[hybrid DFT (HSE06)] Ac1 Se3 Y1 (#63): calculated direct band gap = 1.88 eV, calculated Eg (with SOC) = 1.29 eV
[DFT (r2SCAN)] Bi8 Ni4 Pb4 Tl1(010) surface (#4), NM calculation: surface energy per unit area = 0.16 J m-2
[DFT (r2SCAN)] yttrium oxycyanamide (#164): G-modulus = 28 GPa, Young modulus = 78 GPa
[DFT (r2SCAN)] K1 Pt4 Y1 (#166): E_f = -0.79 eV atom⁻¹
[G0W0 with spin-orbit coupling] Ca2AlNbO6 (R-3): calculated E_gap = 5.64 eV
[DFT (r2SCAN)] Co39 Ga38 Zr3 (#83) (remark: the magnetic order is undecided): magnetic moment = 0.08 Bohr magnetons per atom
[MS2] Lu6MgPt7 (R-3): volume per atom = 19.0 A^3/atom
[DFT (r2SCAN)] Lu2IrAl3 (P63/mmc), (10-10) surface: work function φ = 3.42 eV
[DFT (r2SCAN)] C2 O6 Pb1 (#14): crystal density = 5.02 g/cm³, signed distance to the hull of all other phases (positive above) = 75 meV per atom, E_coh = 5.11 eV atom⁻¹
[r²SCAN+U, Reuss's bound at 300 K] Cu3Ge2Nb2O12 (Pn-3): Reuss-averaged bulk modulus at 300 K from r2SCAN with a Hubbard U correction = 228.7 GPa
[DFT (PBEsol)] vanadium pentoxide (#43): volume per atom = 20.9 A^3/atom; vs measured: V2O5 (Pmmn): volume = 12.91 Å³/atom (diffraction)
[TDDFT on the F centre (PBE0, in an embedded cluster)] antifluorite sodium oxide: TDDFT mean energy of the F-centre absorption band = 3.24 eV, lowest F-center absorption energy (TDDFT) = 3.24 eV, F-center band splitting (TDDFT) = 0.00 eV
[hybrid DFT (HSE06)] Br5 Cs2 In1 (#62): calculated direct band gap = 3.08 eV, calculated Eg (with SOC) = 3.00 eV
[r²SCAN+rVV10] Si1 Te2 Th2 (#166): E_f = -1.04 eV atom⁻¹
[DEVSIM, from AMSET on r²SCAN's bands] ordered Ga0.5Al0.5As (#33), carriers: holes, level: amset, length: 16, thickness: 5, oxide: 1, gates: 2, supply: 0.7, off: -8: on-state current of the p-type transistor = 943 μA/μm
[DFT (PBEsol)] SrGeO2 (P21/m): bulk modulus K = 76 GPa